First-principles data

| Formula | Space group | System | Functional | Remark | Result | measured |
|---|---|---|---|---|---|---|
| CoNiB2 (100) surface | Pmn21 | 4.5 Å thick film | GGA-PBEsol | - | surface energy 3.16 J/m² | - |
| WZ InP (10-10) surface | - | 14.4 Å thick film | PBE+rVV10L | - | calculated band gap 0.96 eV | InP (P63mc): band gap = 1.42 eV (nanostructure, 300 K, photoluminescence) |
| WSSe | P-6m2 | neutral W-on-Se antisite, 24-atom cell | HSE | - | calculated widest gap near the Fermi level 0.584 eV; calculated gap between filled and empty levels 0.000 eV | WSSe (P3m1): optical gap = 1.89 eV (film, 1 layer, 4 K, reflectance contrast and photoluminescence) |
| NbMoSe4 | Pmmn | ultrathin sheet, 1L | vdW-DF2 | - | density of states within about 0.2 eV of the Fermi level 0.710 states/eV per atom | - |
| NaBi | - | (110) slab, approximately 14 Å thick, {100} in cubic notation, with lithium replacing the outermost sodium | LDA | - | calculated band gap 0.00 eV | - |
| Ga4AsPSb2 | Pm | - | GGA-PBE | - | bulk modulus 54 GPa | - |
| Mg3Sn | - | (0001) slab, t ≈ 10 Å, outermost Mg atoms replaced with Cd | r²SCAN | - | calculated band gap 0.00 eV | - |
| LiRuGa2 | Fm-3m | (110) surface, 4.3 Å film | r²SCAN | - | work function 3.88 eV | - |
| Bi2Sb6Se5STe6 | Pm | - | PBE+D3(BJ) | - | formation energy -0.23 eV per atom | - |
| Ti2CO2 (100) surface | I-4m2 | 9.8 Å thick film | LDA | - | ionization energy 4.65 eV | - |
| rock salt HfC | Fm-3m | - | MACE-MPA-0 (machine-learned potential) | - | volume 12.6 Å³ per atom | - |
| Sn2SSe (11-20) surface | R-3m | 6.2 Å thick film | optB88-vdW | - | work function 4.19 eV | - |
| LiC | Immm | Mg_Li defect, (001)-oriented, in-plane biaxial strain of -1%, 1 of 32 sites doped | r²SCAN | - | calculated widest gap near the Fermi level 3.559 eV; calculated gap between filled and empty levels 0.000 eV | - |
| Hf3S4Se2 | Cm | ultrathin sheet, 2 monolayers | PBE+D3(BJ) | - | mean distance to the nearest neighbour 2.561 Å; height between the outermost atoms 8.990 Å; mean spacing of the layers 5.918 Å | - |
| CoFe (10-10) surface | R-3m | 5.0 Å thick film | MACE-MPA-0 (machine-learned potential) | - | surface energy 2.29 J/m² | - |
| MgCu4Sn | F-43m | neutral Mg-on-Sn antisite, 24-atom cell, from the pure elements | AM05 | doubtful: it includes the strain energy of another functional's geometry | formation energy 0.32 eV | - |
| Lu2VAsS8 | I-4m2 | - | vdW-DF-C09 | doubtful: the cell and its end members may not have kept one structure | energy of mixing from LuVS4 and LuAsS4 in the I41/amd structure 0.737 meV/atom | - |
| WTi3C4 | R-3m | - | GGA-PBEsol | - | lattice constant a 3.040 Å; lattice constant c 29.93 Å | - |
| rock salt InN (110) surface | Fm-3m | 11.5 Å thick film | GGA-PBE | - | work function 4.50 eV | - |
| LiScCoH5 | P4/nmm | Hf_Sc defect, 1 out of 4 | r²SCAN | doubtful | net spin moment of the cell 1 μB | - |
| δ′-NbN (10-10) surface | - | 5.2 Å thick film | GGA-PBE | - | density of states within about 0.2 eV of the Fermi level 0.792 states/eV per atom | - |
| ZrSnSe4 | C2/m | - | PBE+D3(BJ) | - | formation energy -0.79 eV per atom | - |
| brookite TiO2 (010) surface | - | 13.8 Å thick film | HSE | - | calculated band gap 3.80 eV | bulk TiO2 (brookite, Pbca): band gap = 3.2 eV |
| TaNbO5 | P21/m | - | GGA-PBE | - | lattice constant a 3.871 Å; lattice constant b 7.752 Å; lattice constant c 6.823 Å | - |